DFT results

When Na3(SeO3)F (No. 160) is calculated with r2SCAN (remark: without LO-TO splitting), the highest optical phonon frequency at Γ is 771 cm^-1.
When AcBiO2Se (No. 8) is calculated with r2SCAN (remark: without LO-TO splitting), the highest optical phonon frequency at Γ is 476 cm^-1.
We ran r2SCAN+rVV10 on Sr3As11P3 (No. 4) (remark: without LO-TO splitting) and found that its highest optical phonon frequency at Γ is 358 cm^-1.
We ran PBEsol on Er5Sc11O24 (erbium scandium oxide) (No. 2) (remark: without LO-TO splitting) and found that its highest optical phonon frequency at Γ is 647 cm^-1.
We ran r2SCAN+rVV10 on Be(N3)Cl (Pmma) (remark: without LO-TO splitting) and found that its highest optical phonon frequency at Γ is 2442 cm^-1.
We ran r2SCAN+rVV10 on Ba3La8CdSe16 (barium lanthanum cadmium selenide) (No. 81) (remark: without LO-TO splitting) and found that its highest optical phonon frequency at Γ is 178 cm^-1.
We ran r2SCAN on OsSeS (Pmn21) (remark: without LO-TO splitting) and found that its highest optical phonon frequency at Γ is 430 cm^-1.
We ran PBEsol on TeO2 (No. 15) (remark: without LO-TO splitting) and found that its highest optical phonon frequency at Γ is 657 cm^-1. In the lab, TeO2 (P41212) shows a highest zone-centre phonon of 786 cm⁻¹ (at 85 K, by Raman scattering, on a single crystal).
When GeBr2 (No. 164) is calculated with r2SCAN+rVV10 (remark: without LO-TO splitting), the highest optical phonon frequency at Γ is 197 cm^-1.
When Zn(SCN)2 (No. 43) is calculated with r2SCAN (remark: without LO-TO splitting), the highest optical phonon frequency at Γ is 2211 cm^-1.
We ran HSE06 on TlPbF3 (thallium lead fluoride) (No. 161) (remark: without LO-TO splitting) and found that its highest optical phonon frequency at Γ is 377 cm^-1.
When scheelite-type AgTcO4 (No. 88) is calculated with r2SCAN (remark: without LO-TO splitting), the highest optical phonon frequency at Γ is 896 cm^-1.
When Rb2HgSe2 (rubidium mercury selenide) (No. 55) is calculated with r2SCAN+rVV10 (remark: without LO-TO splitting), the highest optical phonon frequency at Γ is 256 cm^-1.
We ran r2SCAN on Cu3NbTeSe3 (No. 160) (remark: without LO-TO splitting) and found that its highest optical phonon frequency at Γ is 313 cm^-1.
We ran r2SCAN on Zn2ScNbO6 (zinc scandium niobium oxide) (No. 146) (remark: without LO-TO splitting) and found that its highest optical phonon frequency at Γ is 771 cm^-1.
When NaAlTe2 (sodium aluminum telluride) (No. 140) is calculated with r2SCAN+rVV10 (remark: without LO-TO splitting), the highest optical phonon frequency at Γ is 346 cm^-1.
We ran r2SCAN on RbTaF6 (R-3) (remark: without LO-TO splitting) and found that its highest optical phonon frequency at Γ is 686 cm^-1.
When SmVO4 (I41/amd) is calculated with r2SCAN (remark: without LO-TO splitting), the highest optical phonon frequency at Γ is 906 cm^-1. In experiments on it, the highest zone-centre phonon is 873 cm⁻¹ (powder, Raman scattering).
When K2TlCl3 (potassium thallium chloride) (No. 123) is calculated with r2SCAN+rVV10 (remark: without LO-TO splitting), the highest optical phonon frequency at Γ is 195 cm^-1.
We ran r2SCAN on Ba4PtS3 (Pm-3m) (remark: without LO-TO splitting) and found that its highest optical phonon frequency at Γ is 173 cm^-1.
When NaBiF6 (sodium bismuth fluoride) (No. 148) is calculated with r2SCAN (remark: without LO-TO splitting), the highest optical phonon frequency at Γ is 563 cm^-1.
We ran PBEsol on KOCN (No. 38) (remark: without LO-TO splitting) and found that its highest optical phonon frequency at Γ is 2201 cm^-1.
When HgNiS2 (mercury nickel sulfide) (No. 14) is calculated with r2SCAN+rVV10 (remark: without LO-TO splitting), the highest optical phonon frequency at Γ is 377 cm^-1.
We ran r2SCAN on Ca3In2N4 (C2/m) (remark: without LO-TO splitting) and found that its highest optical phonon frequency at Γ is 551 cm^-1.
We ran r2SCAN on PdSiS (No. 29) (remark: without LO-TO splitting) and found that its highest optical phonon frequency at Γ is 453 cm^-1.
We ran r2SCAN on KBeScTe3 (potassium beryllium scandium telluride) (No. 63) (remark: without LO-TO splitting) and found that its highest optical phonon frequency at Γ is 430 cm^-1.
We ran r2SCAN on Nd8Ti8O19Se9 (No. 6) (remark: without LO-TO splitting) and found that its highest optical phonon frequency at Γ is 946 cm^-1.
We ran r2SCAN on KBiTi2O6 (P1) (remark: without LO-TO splitting) and found that its highest optical phonon frequency at Γ is 854 cm^-1.
When K4Po3 (No. 194) is calculated with r2SCAN+rVV10 (remark: without LO-TO splitting), the highest optical phonon frequency at Γ is 124 cm^-1.
We ran r2SCAN+rVV10 on calcite-type ScBO3 (No. 167) (remark: without LO-TO splitting) and found that its highest optical phonon frequency at Γ is 1238 cm^-1.
When BN (No. 67) is calculated with r2SCAN+D4 (remark: without LO-TO splitting), the highest optical phonon frequency at Γ is 1491 cm^-1. Measurements on BN (hexagonal, AA' stacking, P63/mmc) find a highest zone-centre phonon of 1366 cm⁻¹ (Raman spectroscopy).
We ran r2SCAN+D4 on LiICl2 (No. 166) (remark: without LO-TO splitting) and found that its highest optical phonon frequency at Γ is 285 cm^-1.